Computed values

compound	symmetry	case	functional	remark	result	experiment
wurtzite GaP	P63mc	-	r²SCAN	-	lattice constant a 3.842 Å; lattice constant c 6.337 Å; density 4.128 g/cm³; mean distance to the nearest neighbour 2.358 Å; mean distance from P to its 4 nearest neighbours 2.361 Å	GaP (P63mc): a = 3.842, c = 6.335 Å (nanostructure, synchrotron X-ray diffraction); GaP (cubic -43m, F-43m): density = 4130 kg/m³, or 4.13 g/cm³
La4Hf3ZrGe4	C2/m, monoclinic	-	HSE06	-	calculated band gap 0.00 eV	-
NbMo2Rh	Ama2, orthorhombic	-	PET-OMAD-S (machine-learned potential)	-	shear modulus (Hill average) 83.66 GPa; Young's modulus (Hill average) 224.2 GPa; Poisson's ratio (Hill average) 0.340; longitudinal speed of sound in a polycrystal 5.763 km/s; transverse speed of sound in a polycrystal 2.839 km/s; elastic Debye temperature 380.6 K	-
MgAuAl4	C2/m, monoclinic	-	WC	-	volume 17.0 Å³ per atom	-
Pd2CuAl	Cmmm, orthorhombic	-	r²SCAN	-	density of states within about 0.2 eV of the Fermi level 0.270 states/eV per atom; mean Fermi velocity 8.046 10⁵ m/s; Drude plasma energy (mean over directions) 6.060 eV; resistivity times mean free path, ρλ (mean over directions) 11.72 10⁻¹⁶ Ω m²	-
Mg3MoP4	Pmn21, orthorhombic	uniaxial ε_[100] = +1%, ε⊥ = 0	PBEsol	-	energy relative to the unstrained cell 0.560 meV/atom; uniaxial stress, positive in tension 0.767 GPa	-
tetragonal Ru2Ge3	-	-	PBEsol	without LO-TO splitting	highest zone-center phonon 331 cm⁻¹	-
Y4In3GaSe2	Pm, monoclinic	-	HSE06	-	density of states within about 0.4 eV of the Fermi level 0.197 states/eV per atom; energy of mixing from Y2Ga2Se and Y2In2Se in the R-3m structure 9.150 meV/atom	-